LDA gives cubic HfMo$_{2}$ (space group Fd$\bar{3}$m) a net spin moment of 0.00 μ_B/atom.
LAK predicts that rock-salt SrO (space group Fm-3m) has a unit cell dimension a of 5.209 angstrom. Measurements on SrO (Fm-3m) find a = 5.16 Å (powder, X-ray diffraction).